tetrarooseveltite (BiAsO4) by DFT-HSE06 => ρ 7.606 g cm⁻³, mean nearest-neighbour distance 1.822 Å, a-axis lattice constant 5.100 Å, length of lattice vector c 11.68 Å, mean distance d_avg of the 4 nearest atoms from the As site 1.703 Å [experiment: density = 7.64 g/cm³ (tetrarooseveltite, scheelite type, from X-ray cell), a = 5.085, c = 11.69 Å (X-ray powder diffraction)]
Ag-Pd-Al compound Ag5PdAl (No. 1), at 4 GPa by DFT-r2SCAN => electronic DOS in a window of about ±0.2 eV centered on the Fermi energy 0.289 states/eV per atom
Pb2HgTe2Cl2 (No. 12) by DFT-r2SCAN => avg. 1NN shell distance (Te site) 2.693 Å
Sc6AsN5 (P31m) by SevenNet-l3i5 (machine-learned potential) => enthalpy of formation -1.54 eV/atom
Pb2Hg2SeTe3 (P-4m2) by DFT-r2SCAN => m_h* (harmonic average over directions) 0.439 mₑ
ordered NiGe0.25Si0.75 (No. 99) by OFR2 => enthalpy of formation -0.35 eV/atom
Mn2CuGaN (manganese copper gallium nitride) (No. 123) by PET-OMat-S (machine-learned potential) (remark: not the ground state) => enthalpy of formation -0.15 eV/atom
NbReSTe3 (No. 156) by DFT (LDA) => calculated electronic band gap 0.00 eV
Na2SrSe2 (sodium strontium selenide) (No. 164), +1% biaxial strain in the (11-20) plane by DFT-HSE06 => ε_⊥ (normal to the (11-20) plane) -0.692 %
K2MoOCl5 (I4mm), -3% uniaxial strain along [100], other dimensions held by WC => maximum local spin moment 0.816 μB
Fe-Pt-Ni compound FePt4Ni4 (No. 139), -2.4% uniaxial strain along [100], other dimensions held by vdW-DF2 => electronic DOS in a window of about ±0.2 eV centered on the Fermi energy 0.974 states/eV per atom, spin polarization near the Fermi level -18.11 %, maximum local spin moment 2.815 μB
Pt2P (platinum phosphide) (No. 123) by MACE-MPA-0 (machine-learned potential) => Voigt–Reuss–Hill shear modulus 32.87 GPa, aggregate Young's modulus Y (VRH) 92.70 GPa, frequency of the highest optical mode at Γ in the computed cell 199.9 cm^-1, Hill-averaged Poisson ratio 0.410, isotropic aggregate V_P 3.848 km/s, shear sound speed (polycrystalline) 1.504 km/s
Ga3BN2Sb2 (No. 6) by DFT-r2SCAN (remark: doubtful: it includes the strain energy of another functional's geometry) => enthalpy of formation -0.12 eV/atom
InAl2As3 (Imm2), +2% uniaxial strain along [001], other dimensions held by GFN1-xTB (tight binding) => strain energy 2.105 meV/atom, uniaxial normal stress (compression negative) 1.444 GPa
PbHg2SeTe2 (No. 139) by DFT-PBEsol => elastic stiffness constant C33 76.00 GPa, elastic stiffness constant C44 13.27 GPa, Hill-averaged Poisson ratio 0.338, isotropic aggregate V_P 2.918 km/s, shear sound speed (polycrystalline) 1.444 km/s, Debye temperature from elastic constants 159.9 K
MgCrMoO6 (Cm) by DFT-PBEsol => net magnetization 0.22 μB per atom
Co-Ni-Al compound CoNi5Al (No. 107) by DFT (LDA) => net magnetization 0.52 μB per atom
Na2SiN2 (No. 12), on the lattice of Na2CN2 by DFT-HSE06 => conduction-band effective mass 0.32 mₑ
BiSb3P4O4 (No. 1) by rVV10 => enthalpy of formation -0.76 eV/atom
Hf2ZrTiSe8 (P2), -1.6% biaxial strain in the (100) plane by r²SCAN+D3(BJ) => V/N 23.8 Å³ per atom
Ti4ZnRh (P4/nmm), +1.5% uniaxial strain along [110], other dimensions held by DFT-r2SCAN => mean nearest-neighbour distance 2.711 Å, smallest first-neighbour distance of titanium 2.677 Å, longest center-to-vertex distance in the Ti coordination polyhedron 3.512 Å
Rh-Pd-In compound RhPdIn2 (No. 225) by rVV10 => calculated electronic band gap 0.00 eV
PdSnSe4 (palladium tin selenide) (No. 12), started as C2/m by rVV10 => lowest zone-center optical phonon frequency (negative if imaginary) 74.16 cm^-1
ordered Cd0.75Mg0.25S0.5Te0.5 (No. 25), -0.8% biaxial strain in the (100) plane by MS2 => conduction-band effective mass 0.14 mₑ
ZnNi2Br6 (P-31m), on the lattice of CdNi2Br6 by G0W0+BSE => binding energy of the lowest zero-momentum exciton 3.188 eV, lowest bright exciton energy 4.763 eV
Ba2SrIn3Si3H3 (No. 146) by DFT-HSE06 => calculated smallest valence-to-conduction band gap at the same k-point 1.532 eV, median optical transition energy 3.357 eV
Ni-Cu compound Ni5Cu3 (No. 65) by EAM (force field) (remark: without LO-TO splitting) => highest optical phonon frequency at Γ 307 cm^-1
Sc-Hf-In compound Sc2HfIn (No. 123) by WC => electronic DOS in a window of about ±0.2 eV centered on the Fermi energy 0.969 states/eV per atom, mean carrier speed at the Fermi energy 3.138 10⁵ m/s, Voigt–Reuss–Hill shear modulus 44.61 GPa, aggregate Young's modulus Y (VRH) 113.0 GPa, elastic stiffness constant C11 142.5 GPa, elastic stiffness constant C12 28.88 GPa
Ir7RhNi2 (P3m1), +1.5% uniaxial strain along [0001] by DFT-HSE06 => calculated electronic band gap 0.00 eV
CuMoSe4 (copper molybdenum selenide) (No. 2) by PBEsol+DMFT => calculated electronic band gap 0.00 eV
BiCrI6 (C2) by DD-RSH-CAM => net magnetization 0.38 μB per atom
Cr-Mn-Co compound CrMn2Co (No. 225) by PET-OMat-S (machine-learned potential) => Voigt–Reuss–Hill shear modulus 75.99 GPa, aggregate Young's modulus Y (VRH) 197.8 GPa, elastic stiffness constant C11 220.9 GPa, elastic stiffness constant C12 138.5 GPa, elastic stiffness constant C44 114.3 GPa, Hill-averaged Poisson ratio 0.301